Computed values

AlNbCSi (space group R3m)
functional: SevenNet-l3i5 (machine-learned potential)
remark: doubtful: it relaxed to a cell whose proportions differ from the given one's by over 8%; without LO-TO splitting
highest phonon wavenumber at q = 0 (without LO–TO splitting): 596 cm^-1

Ba2SbVO6 (space group P4/mmm)
functional: PBE
calculated band-gap energy: 0.00 eV

PrFe4As2 (space group P4_2/mnm)
functional: PBE
ΔEf: -0.38 eV per atom

CuPt-type In0.5Ga0.5As, +1.6% biaxial strain in the (0001) plane
functional: PBE
lowest optical-branch frequency at the BZ center (negative for an imaginary mode): 49.85 cm^-1

Gd4Rh7Sb6 (space group Im-3m)
functional: PBE+U
mean atomic volume: 20.3 Å³ per atom

NbW2MoS8 (space group P3m1), at 2 GPa
functional: rev-vdW-DF2
remark: doubtful
DOS near EF (about ±0.4 eV): 0.184 states/eV per atom

Ba3LaAs2 (space group Immm)
functional: PBEsol
volumetric mass density: 5.790 g/cm³
nearest-neighbor distance averaged over all atoms: 3.258 Å
lattice parameter a: 4.664 Å
lattice parameter c: 17.43 Å
mean distance between the arsenic site and the 9 closest atoms: 3.391 Å

Pt7NiGe2Si6 (space group Pm), +0.8% uniaxial strain along [100]
functional: SevenNet-0 (machine-learned potential)
mean atomic volume: 15.4 Å³ per atom

HfSi3C4 (space group P3m1)
functional: BLYP
calculated band-gap energy: 1.00 eV

NaAg4Bi2 (space group R-3m), on the lattice of NaAg4Sb2
functional: PBEsol
calculated band-gap energy: 0.00 eV

Be2ZnCl6 (space group C222)
functional: r²SCAN
remark: doubtful
hole effective mass mh* harmonically averaged over directions: 2.551 mₑ

ordered In0.2Ga0.6Al0.2As (space group R3m)
functional: PET-OMat-S (machine-learned potential)
B0: 58 GPa

Mg5Co9P7 (space group P-6), -2% uniaxial strain along [0001]
functional: PBEsol
average transverse strain: 0.652 %

TaNbO5 (space group Pm)
functional: LDA
remark: doubtful
electron band mass: 0.50 mₑ

Zr2CSi (space group Pmmn), at 12 GPa
functional: PBE
lattice parameter a: 3.243 Å
unit-cell parameter b: 5.016 Å
lattice parameter c: 7.443 Å
volumetric mass density: 6.104 g/cm³
nearest-neighbor distance averaged over all atoms: 2.334 Å
avg. 1NN shell distance (Zr site): 2.349 Å

Pb3Hf2SnO9 (space group Pm), on the lattice of Pb3Ti2SnO9
functional: r²SCAN
nearest-neighbor distance averaged over all atoms: 2.093 Å
avg. 1NN shell distance (Hf site): 2.021 Å

CrMnB8 (space group C2/m)
functional: LDA
net spin moment: 0.05 μB/atom

ordered Hf0.75Zr0.25O2 (space group Pmm2), +1% uniaxial strain along [001]
functional: LDA
strain energy per atom: 1.070 meV/atom
axial stress under uniaxial loading (tensile positive): 3.431 GPa

MoRh (space group P-6m2)
functional: PBEsol
remark: doubtful: the run may have ended in a false, metastable or unconverged electronic or spin state
DOS near EF (about ±0.2 eV): 1.524 states/eV per atom
mean Fermi velocity ⟨vF⟩: 2.823 10⁵ m/s

cubic SrSnO3 (space group Pm-3m), +2% uniaxial strain along [111], other dimensions held
functional: TPSS
strain energy per atom: 4.172 meV/atom
axial stress under uniaxial loading (tensile positive): 5.086 GPa

indium vanadate (space group I4_1/a)
functional: PBEsol
mean atomic volume: 10.9 Å³ per atom
experiment: InVO4 (Cmcm): volume 13.53 Å³/atom (diffraction)

Mg2PdZn (space group P4/mmm), -1% uniaxial strain along [110]
functional: PBEsol
remark: doubtful
mean Fermi velocity ⟨vF⟩: 9.435 10⁵ m/s

InGaO3 (space group Cm)
functional: SevenNet-0 (machine-learned potential)
mean atomic volume: 15.9 Å³ per atom
experiment: InGaO3 (P63/mmc): volume 11.42 Å³/atom (diffraction)

lithium calcium germanate (space group I-42m)
functional: PBEsol
hole effective mass mh* harmonically averaged over directions: 2.286 mₑ

GeBi2Te4 (space group R-3m)
functional: LDA
mean atomic volume: 30.2 Å³ per atom
experiment: volume 29.61 Å³/atom (diffraction)

InAlO3 (space group R32), +1% biaxial strain in the (0001) plane
functional: PBEsol
remark: doubtful
hole effective mass mh* harmonically averaged over directions: 1.785 mₑ

MnFeCo2Ni4 (space group P-4m2)
functional: PET-OMat-S (machine-learned potential)
modulus of rigidity (Hill average): 85.69 GPa
modulus of elasticity (Hill average): 221.0 GPa
elastic stiffness coefficient c11: 240.0 GPa
elastic stiffness coefficient c12: 136.1 GPa
elastic stiffness coefficient c13: 149.4 GPa
elastic stiffness coefficient c33: 225.1 GPa

LiFeC2O6 (space group R32), -1.5% uniaxial strain along [0001]
functional: PBE
lattice parameter a: 4.640 Å
lattice parameter c: 16.00 Å
volumetric mass density: 3.054 g/cm³
nearest-neighbor distance averaged over all atoms: 1.467 Å
minimum first-shell distance around C: 1.296 Å
largest C–ligand distance in the first coordination shell: 1.296 Å

La2PdCuSb4 (space group P-4m2)
functional: PBEsol
mean atomic volume: 24.4 Å³ per atom

rhenium ditelluride (space group P-3m1)
functional: r²SCAN
remark: doubtful: it includes the strain energy of another functional's geometry
ΔE relative to 2H: 82.92 meV/atom

MgCd2Se3 (space group P6_3mc)
functional: PBE
relative energy taking the P3m1 atomic ordering with 33% unlike-species pairs as zero: 0.129 meV/atom

InB4As5 (space group R3m)
functional: PBEsol
DOS near EF (about ±0.2 eV): 0.231 states/eV per atom